[HSE06] rhombohedral BaMo2O8Rb2 (R-3m): calculated minimum direct band gap = 6.16 eV, calculated energy gap including spin-orbit interaction = 6.03 eV; vs measured: optical gap = 4.4 eV (UV/Vis-NIR absorption edge)